Simulation summary

Formula  Symmetry  Case  Theory  Remark  Result  experiment
Pt2Mo2Se5Te3  P3m1  -  PBE+D3(BJ)  -  cell volume per atom 21.5 Å³/atom  -
orthorhombic Nb$_{2}$ZrO$_{6}$  Immm  -  GGA-PBE  -  cell volume per atom 10.7 Å³/atom  -
Cu2NiTi3S8  R-3m  -0.8% biaxial strain in the (0001) plane  CHGNet 0.3.0 (machine-learned potential)  -  strain energy 0.787 meV atom⁻¹; mean in-plane normal stress in the tension-positive convention -0.930 GPa  -
monoclinic Ge$_{8}$Si$_{7}$C  Cm  -0.8% [001] uniaxial strain  DFT-LDA  -  cell parameter a 12.60 angstrom; lattice constant b 3.817 angstrom; lattice parameter c 13.10 angstrom; mass density 4.229 g cm⁻³; average nearest-neighbor distance ⟨d$_{NN}$⟩ 2.263 angstrom; shortest Ge nearest-neighbour distance 2.035 angstrom  -
MgCdGeSiO6  R3  -3% biaxial strain in the (0001) plane  PET-MAD-S 1.6 (machine-learned potential)  -  strain energy 28.83 meV atom⁻¹; mean in-plane normal stress in the tension-positive convention -15.86 GPa  -
KAgGeS3  P21  -  PBE+D3(BJ)  -  cell volume per atom 24.3 Å³/atom  -
orthorhombic Sc$_{3}$AlN$_{4}$  Pmmm  -  PET-OMat-S (machine-learned potential)  -  cell volume per atom 10.8 Å³/atom  -
Zr2SnPtS8  C2/m  +2.4% biaxial strain in the (100) plane  vdW-DF2  -  theoretical direct gap E$_{g}$,dir 0.613 eV  -
cubic Cu$_{4}$NH  P-43m  using the Cu$_{4}$NF cell parameters  SevenNet-l3i5 (machine-learned potential)  without LO-TO splitting  highest optical phonon frequency at Γ 769 cm^-1  -
PtSeTe  -  sheet, biaxially strained in plane by +1%  PBE+D3(BJ)  -  average nearest-neighbor distance ⟨d$_{NN}$⟩ 2.618 angstrom; geometric thickness (center to center of the outermost atoms) 12.58 angstrom; shortest Pt nearest-neighbour distance 2.599 angstrom; largest Pt–ligand distance in the first coordination shell 2.655 angstrom  -
monoclinic BiSbSe$_{3}$  Cc  ε$_{biax}$ = -1% in the (100) plane  WC  -  cell volume per atom 26.5 Å³/atom  -
tetragonal Na$_{5}$AuO$_{2}$S  P4/mmm  ε$_{biax}$ = -2.4% in the (001) plane  PBE0@PBE  -  theoretical energy gap 4.18 eV  -
tetragonal AlHf$_{2}$TaO$_{8}$  I-4  -  GGA-PBE  -  m$_{e}$* 1.31 mₑ  -
BaZrSe3  Pnma  -  PET-OMAD-S (machine-learned potential)  -  formation energy -1.67 eV per atom  -
AlInGa4P4As2  Cm  +2% biaxial strain in the (100) plane, other dimensions held  HSE  -  theoretical direct gap E$_{g}$,dir 1.764 eV  -
kappa-Al$_{2}$O$_{3}$  -  under biaxial strain of +2% in the (001) plane, other dimensions fixed  r2SCAN+D3(BJ)-ATM  -  m$_{e}$* 0.38 mₑ  -
trigonal Ti$_{3}$Ta$_{2}$Nb$_{3}$C$_{4}$  P3m1  -  AM05  -  cell volume per atom 13.3 Å³/atom  -
hexagonal ZrN  P6$_{3}$/mmc  under biaxial strain of -1.5% in the (0001) plane, other dimensions fixed  GGA-PBE  -  average nearest-neighbor distance ⟨d$_{NN}$⟩ 2.277 angstrom; shortest N nearest-neighbour distance 2.277 angstrom; largest N–ligand distance in the first coordination shell 2.277 angstrom  -
rhombohedral Ge$_{7}$S$_{3}$Se$_{4}$  R3m  ordering with R3m symmetry, 29% of pairs unlike  MACE-MPA-0 (machine-learned potential)  -  cell volume per atom 22.5 Å³/atom  -
trigonal LaScO$_{3}$  P3m1  -  GGA-PBE  -  m$_{e}$* 1.04 mₑ  -
monoclinic NbMo  P2/m  -  GGA-PBE  -  cell volume per atom 17.0 Å³/atom  -
monoclinic Ag$_{2}$In$_{2}$SeTe$_{3}$  Pm  ordering with Pm symmetry, 50% of pairs unlike  GGA-PBEsol  -  cell volume per atom 31.6 Å³/atom  -
rhombohedral BiFeO$_{3}$  -  -  GGA-PBEsol  -  largest on-site spin moment 3.633 μB  ordered moment 3.9 μB (for Fe, give or take 0.2, including the spin that spreads onto neighbouring oxygen, at 5 K, by inelastic neutron scattering, on a single crystal)
LuSc2N3  Immm  +2.4% uniaxial strain along [001]  WC  -  strain energy 7.832 meV atom⁻¹; uniaxial stress (tension positive) 8.648 GPa  -